Calculated properties

Formula & Space group & System & Method & Remark & Result & expt. \\
\hline
CsSnIBr2 perovskite & P4/mmm, no. 123 & - & PET-OMat-S (machine-learned potential) & - & E_f -1.27 eV per atom & - \\
Zr2CN & P4/nmm & - & DFT (PBEsol) & - & E_f -1.49 eV per atom & - \\
HfScV2Al4Sb4 & C222, no. 21 & 2:2 superlattice & r2SCAN meta-GGA & - & D(E) averaged from about 0.4 eV below to about 0.4 eV above EF 0.486 states/eV per atom & - \\
GeBi2SeTe3 & - & sheet, two layers, turned 180°, Te over Se & rev-vdW-DF2 & - & lattice parameter a 4.259 Å; mean distance to the closest neighbouring atom 2.999 Å; out-of-plane distance between the outermost atoms 25.09 Å; spacing d between monolayer centers in the bilayer 14.07 Å & - \\
FeCoB2 & Pmn2_1, no. 31 & - & DFT-LDA & doubtful: it includes the strain energy of another functional's geometry & E_f -0.50 eV per atom & - \\
InTe & - & 2D form, 180°-twisted bilayer, Te-on-Te stacking & r2SCAN+D3(BJ) & - & electron affinity χ 3.79 eV & - \\
B4 MgO & - & - & rigid-ion Morse (force field) & - & average volume per atom 12.1 Å^3/atom & MgO (Fm-3m): volume = 9.34 Å³/atom (diffraction) \\
WSeS & P-3m1, no. 164 & 4:4 superlattice & PBE+D3(BJ) & - & shear modulus (VRH average) 47.33 GPa; Young's modulus E in the Hill approximation 113.2 GPa; Hill-averaged Poisson ratio 0.195 & - \\